Simulation summary

Calculations on β-SnS [Cmcm] (+1% biaxial strain in the (010) plane) with HSE06 yield a calculated direct band gap of 1.236 eV and a reciprocal of the direction-averaged inverse hole effective mass of 0.143 m_0. In the lab, unstrained SnS (orthorhombic, Pnma) shows a smallest direct gap of 1.3 eV (approximate) and a hole mass of 0.95 m_e (density-of-states).
Calculations on C$_{20}$H$_{12}$As$_{4}$S$_{4}$ [C2/c] with HSE06+D3(BJ) yield a calculated direct band gap of 1.563 eV, a reciprocal of the direction-averaged inverse hole effective mass of 2.669 m_0, a polycrystalline shear modulus in the Voigt-Reuss-Hill approximation of 4.07 GPa, a Hill-averaged Young's modulus of 10.67 GPa and a Hill-averaged Poisson ratio of 0.311.
Calculations on CoCu$_{3}$C$_{6}$N$_{6}$ [P$\bar{3}$1m] with PBEsol yield a calculated direct band gap of 2.723 eV.
Calculations on InBiO$_{4}$ [Cmcm] with r²SCAN yield a calculated direct band gap of 0.524 eV.
Calculations on SrHfPb$_{2}$O$_{6}$ [F$\bar{4}$3m] (cell parameters taken from CaHfPb$_{2}$O$_{6}$) with r²SCAN yield a calculated direct band gap of 3.192 eV.
Calculations on ordered CdSe$_{0.8}$Te$_{0.2}$ [R3m] (+1% (11$\bar{2}$0) biaxial strain, out-of-plane dimension fixed) with HSE06 yield a calculated direct band gap of 0.818 eV, a strain-induced change in total energy of 1.624 meV atom⁻¹ and an average in-plane normal stress (+ tensile, − compressive) of 1.075 GPa. In experiments on CdSe0.8Te0.2 (alloy, P63mc), the band gap is 1.56 eV (film, optical absorption).
With B3PW91, we obtain for In5AlGa2PAs7 [Pm] (-1.5% biaxial strain in the (100) plane) a calculated direct band gap of 1.081 eV.
With GW (G0W0@PBE), we obtain for CaAgAuSiTe$_{3}$Se [P1] a calculated direct band gap of 1.861 eV.